Calculated properties

Compound, Symmetry, Case, measured, Method, Remark, Result
Cs2Ga3, I4/mmm, "(101) surface, 17.3 Å film", -, BEEF-vdW, -, work function 2.00 eV
Mg2Pd3Zn4 (100), C2/m, 8.3 Å slab, -, r2SCAN, -, work function 3.82 eV
Zn2AlGa3Se8, R-3m, -, -, r2SCAN, -, volume 21.6 Å³ per atom
TaV2Mn3, P4/mmm, "neutral Mn-on-V antisite, 24-atom cell, from the pure elements", -, MACE-MPA-0 (machine-learned potential), -, formation energy 0.83 eV
Rb3RhClF5, Cm, -, -, HSE06, -, mean distance from Cl to its nearest neighbour 2.338 Å; mean distance from F to its nearest neighbour 1.983 Å
Mg2Y3Ag (110), P4/mmm, 10.4 Å slab, -, BLYP, doubtful: it includes the strain energy of another functional's geometry, surface energy 0.84 J/m²
Ta, Im-3m, "Cr substituting for Ta, 1 in 32", -, r2SCAN, -, lattice constant a 3.293 Å; mean distance from the doped site to its 8 nearest neighbours 2.757 Å; change in volume per atom -1.104 %
VMnGaC, P-3m1, -, -, PBEsol+DMFT, -, largest lasting moment of a d shell in the paramagnet 1.900 μB; largest instantaneous moment of a d shell 2.572 μB
HgTl, Pm-3m, -, -, HSE03+SOC, -, density of states within about 0.2 eV of the Fermi level 0.529 states/eV per atom; mean Fermi velocity 10.73 10⁵ m/s
KRbCl4F2, P4/mmm, -, -, HSE06, -, calculated band gap 4.21 eV
TiNb2 (001), Cmcm, 7.1 Å slab, -, PBEsol, -, density of states within about 0.2 eV of the Fermi level 1.287 states/eV per atom
Cd3Zn3S4Te2, Cm, "neutral antisite cadmium on the tellurium sublattice (next to 1 Cd and 3 Zn), 36-atom simulation cell, with respect to the elemental phases", -, PBEsol, -, formation energy 1.95 eV
wolframite-type scandium tantalate (110), P2/c, 11.0 Å slab, -, MS2, -, calculated band gap 3.58 eV
NbAu, P4/mmm, -, -, HSE06, -, density of states within about 0.2 eV of the Fermi level 0.501 states/eV per atom; mean Fermi velocity 8.291 10⁵ m/s
ZnTa2N4, Fd-3m, "neutral zinc vacancy, 28-atom simulation cell, with respect to the elemental phases", -, PBEsol, -, formation energy 4.61 eV
Sr4Pd8InGa3, Fmm2, -, -, r2SCAN, -, calculated band gap 0.00 eV
linzhiite (iron disilicide), -, "silver substituting for silicon, 1 of 16 replaced", -, r2SCAN, -, substitution energy 1.65 eV
Sr2MgAg, Fm-3m, "lead substituting for magnesium, 1 of 8 replaced", -, PBEsol, -, substitution energy -1.39 eV
ScPbIO6, P312, "neutral oxygen vacancy, 27-atom simulation cell, with respect to the elemental phases", -, r2SCAN, -, formation energy 2.22 eV
HfMo2Ga2 (100), P4/mbm, 10.3 Å slab, -, HSE06, doubtful: it includes the strain energy of another functional's geometry, surface energy 2.81 J/m²
IrPtSn4 (101), P4/mmm, 14.8 Å slab, -, r²SCAN+rVV10, -, work function 4.43 eV
Lu2Si2O7, P21/m, -, "Lu2Si2O7 (C2/m): optical gap = 7.15 eV (10 K, exciton peak in synchrotron VUV luminescence excitation)", HISS, -, calculated widest gap near the Fermi level 7.913 eV; calculated gap between filled and empty levels 7.913 eV
Cd2Hg3S2Te3, R3m, -, -, SevenNet-0 (machine-learned potential), -, volume 32.4 Å³ per atom
Fe2Ni9As, P4/mmm, "bismuth substituting for arsenic, 1 of 4 replaced", -, PBEsol, -, density of states within about 0.4 eV of the Fermi level 0.871 states/eV per atom; spin polarisation near the Fermi level -45.73 %; net spin moment of the cell 40.93 μB; largest spin moment on one atom 2.933 μB